First-principles data

CeTi2B2 (I4/mmm)
functional: MACE-MPA-0 (machine-learned potential)
VRH shear modulus G: 55.05 GPa
polycrystalline Young's modulus (Hill): 146.4 GPa
elastic modulus C11: 187.8 GPa
elastic modulus C12: 149.3 GPa
elastic modulus C13: 93.91 GPa
elastic modulus C33: 239.8 GPa

Ba2PtCuAl4 (Amm2)
functional: PBEsol
a-axis lattice constant: 7.240 Å
length of lattice vector b: 4.199 Å
c: 12.23 Å
calculated density: 5.727 g/cm³
average distance from each atom to its closest neighbor: 2.706 Å

cubic CaSiO3 perovskite (Pm-3m)
functional: LDA (VWN)
calculated lowest direct band-gap energy E_dir: 4.981 eV

HfZr3Mo2Si4 (Imma)
functional: PET-OMat-S (machine-learned potential)
atomic volume: 17 Å³/atom

Cr6O (P-31m)
functional: HSE06
DOS within ~0.2 eV of EF: 0.370 states/eV per atom

Mn3CoFe6Ni6 (I4mm), -1.5% uniaxial strain along [001]
functional: PBEsol
atomic volume: 11 Å³/atom

MgZn5O6 (C222), (010)-plane biaxial strain: +1.6%
functional: PBEsol
electron effective mass: 0.17 m_0

CaMn2P2 (I4/mmm), (001)-plane biaxial strain: +1%
functional: LDA
magnetic moment per atom: 0.3 Bohr magnetons per atom

N3Cl (Cmc21)
functional: HSE06+D3
d_max from Cl to its first coordination shell: 1.719 Å

InTaO4 (Cmcm), (001)-plane biaxial strain: -1.6%
functional: PET-OMAD-S (machine-learned potential)
atomic volume: 15 Å³/atom
lab value: unstrained InTaO4 (P2/c): volume 11.98 Å³/atom (diffraction)

C6H11NO5 (P1), uniaxial [010] strain of +1.5%
functional: HSE06+BSE
ground-state direct-exciton binding energy: 3.202 eV
index of refraction n at a wavelength of 589 nm accounting for electron-hole attraction: 1.654

δ-AuSn (P63/mmc), -0.75% uniaxial strain along [0001]
functional: r²SCAN
a-axis lattice constant: 4.370 Å
c: 5.543 Å
calculated density: 11.44 g/cm³
average distance from each atom to its closest neighbor: 2.825 Å
d_min(Au–first shell): 2.771 Å
d_max from Au to its first coordination shell: 2.878 Å
lab value: unstrained AuSn (NiAs type, P63/mmc): a = 4.322, c = 5.523 Å (298 K); unstrained AuSn (P63/mmc): density 11.833 g/cm³ (287.8 K, specific gravity of alloy at this composition)

C16H2Br2F10N4 (P-1), under an applied pressure of 6 GPa
functional: vdW-DF2
hole conductivity effective mass (directional harmonic mean): 2.361 m_0

W2Fe6SiGe3 (I4mm)
functional: PBEsol
atomic volume: 12 Å³/atom

RuCo3Ni2 (Amm2)
functional: PET-OMat-S (machine-learned potential)
atomic volume: 11 Å³/atom

Li5NBr2 (Immm)
functional: PET-OMAD-S+D3(BJ) (machine-learned potential)
atomic volume: 16 Å³/atom

SrO6Br2 (C2/c)
functional: HSE06
atomic volume: 17 Å³/atom

GdCoPbSi2 (Aem2), at 10 GPa
functional: BEEF-vdW
magnetic moment per atom: 1.4 Bohr magnetons per atom

LaTeSe2O (P4/nmm)
functional: LDA
DOS within ~0.2 eV of EF: 0.166 states/eV per atom

LiBa2CuSb2 (P-6m2)
functional: PBEsol
remark: doubtful: the gap is so narrow that the bands may be inverted
electron effective mass: 0.31 m_0

V3Al (Cmcm)
functional: MS-PBEl
remark: doubtful: the average over energy may be far from the value at the Fermi level itself, and can even change the other way
DOS within ~0.2 eV of EF: 0.676 states/eV per atom

W3SSe5 (Cm)
functional: r2SCAN+rVV10
average nearest-neighbor distance at the 6-coordinate W site: 2.550 Å

RhAgRu6 (P2/m)
functional: PBEsol
calculated density: 12.33 g/cm³
average distance from each atom to its closest neighbor: 2.631 Å
a-axis lattice constant: 4.652 Å
length of lattice vector b: 2.681 Å
c: 8.958 Å
conventional-cell β: 100.0 °

MnCoC2 (Pm)
functional: PBEsol+SOC
DOS within ~0.2 eV of EF: 0.650 states/eV per atom
maximum site-projected spin moment: 2.248 μ_B
largest orbital moment magnitude on any atom: 0.005 μ_B